DFT results

## Sn3P4 (P-43m), -0.8% biaxial strain in the (111) plane
PET-OMAD-S+D3(BJ) (machine-learned potential) results
volume: 22.9 Å³ per atom

## MoNa₂OCl₅ (#107)
r2SCAN meta-GGA results
volume: 26.0 Å³ per atom

## ZnRuMn₂C (#123)
DFT (PBEsol) results
remark: not the ground state
volume: 11.4 Å³ per atom

## InSbF₆ (#12), -1.5% uniaxial strain along [100]
HSE06 hybrid DFT results
volume: 18.8 Å³ per atom

## Pt₂IrGe₄ (#12)
r2SCAN meta-GGA results
volume: 17.0 Å³ per atom

## Co₂ScC (#180), +2.4% uniaxial strain along [1-100]
SevenNet-0 (machine-learned potential) results
volume: 11.5 Å³ per atom

## Ca2HgC3N6 (C2/m)
DFT (PBEsol) results
volume: 14.2 Å³ per atom

## AgGaS2 (P3m1), -3% uniaxial strain along [11-20]
DFT-LDA results
volume: 18.2 Å³ per atom
expt.: unstrained AgGaS2 (I-42d): volume 21.15 Å³/atom (diffraction)

## CrCuO₂ (#194), spins parallel
AM05 results
volume: 10.7 Å³ per atom
expt.: CrCuO2 (P63/mmc): volume 10.92 Å³/atom (diffraction)

## Al₂Ga₂Sc₃N₇ (#160)
HSE06 hybrid DFT results
volume: 9.9 Å³ per atom

## AlInCu₂Se₄ (#40)
r2SCAN meta-GGA results
volume: 23.1 Å³ per atom

## Ni₄Co₂FeMn (#25)
DFT (PBEsol) results
volume: 10.7 Å³ per atom